formula, space group, system, method, remark, result, expt.
MgZnF4, P-421m, -, PBE, without LO-TO splitting, highest Γ-point phonon frequency 490 cm⁻¹, -
HfC, Fm-3m, on the lattice of TaC, PBE, -, incompressibility 366 GPa, unstrained HfC (Fm-3m): bulk modulus = 242 GPa (room-temperature experiment of Brown et al. 1966)
titanium dioxide-II, -, -, MACE-MPA-0 (machine-learned potential), -, heat of formation -3.2 eV/atom, "TiO2 (rutile, P42/mnm): formation enthalpy = -944 kJ/mol, or -3.261 eV/atom (298 K)"
Sr2ZrNbO6, P4/mmm, -, PBEsol, -, heat of formation -3.1 eV/atom, -